{"compound": "BaTi2P2", "space_group": "I4/mmm", "method": "SOGGA11", "volume [Å3/atom]": 23.2}
{"compound": "YPt2Si2", "space_group": "I4/mmm", "method": "HISS", "volume [Å3/atom]": 16.9}
{"compound": "RuSi", "space_group": "Cmcm", "method": "PET-MAD-S 1.6 (machine-learned potential)", "volume [Å3/atom]": 14.5}
{"compound": "K3SH", "space_group": "Pm-3m", "method": "r2SCAN meta-GGA", "volume [Å3/atom]": 25.5}
{"compound": "rutile MgF2", "space_group": "P42/mnm", "method": "DFT-LDA", "volume [Å3/atom]": 10.4, "experiment": "volume = 10.87 Å³/atom (diffraction)"}
{"compound": "tetragonal BaAgGaSn2", "space_group": "No. 107", "method": "DFT (PBEsol)", "volume [Å3/atom]": 25.7}
{"compound": "Cu2ZnCdV2O8", "space_group": "C2/m", "system": "+1.5% biaxial strain in the (001) plane", "method": "r2SCAN meta-GGA", "volume [Å3/atom]": 11.9}
{"compound": "Ge3Si7", "space_group": "Imm2", "method": "HSE06 hybrid DFT", "volume [Å3/atom]": 20.9}
{"compound": "Co2HfSi2", "space_group": "I4/mmm", "system": "+1.5% biaxial strain in the (100) plane", "method": "optB88-vdW", "volume [Å3/atom]": 13.6}
{"compound": "rhombohedral In7PAs6", "space_group": "No. 160", "system": "-1% strain applied along the [11-20] axis", "method": "SevenNet-0+D3(BJ) (machine-learned potential)", "volume [Å3/atom]": 27.9}
{"compound": "rhombohedral Cd5SSe2Te2", "space_group": "No. 160", "method": "HSE06 hybrid DFT", "volume [Å3/atom]": 24.4}
{"compound": "triclinic Li2InAlSeS3", "space_group": "No. 1", "system": "(001) plane strained biaxially by +0.8%", "method": "DFT (PBEsol)", "volume [Å3/atom]": 21.9}
{"compound": "rhombohedral Zn8S3Se5", "space_group": "No. 160", "method": "Stillinger-Weber (force field)", "volume [Å3/atom]": 21.7}
{"compound": "Li3RhO4", "space_group": "Cmmm", "system": "+1% biaxial strain in the (010) plane", "method": "DFT (PBEsol)", "volume [Å3/atom]": 8.8}
{"compound": "orthorhombic BaSr3H4As4", "space_group": "No. 44", "method": "MS-PBEl", "volume [Å3/atom]": 25.7}
{"compound": "LaAuSe2", "space_group": "C2/m", "system": "-3% biaxial strain in the (001) plane", "method": "optB86b-vdW", "volume [Å3/atom]": 28.2}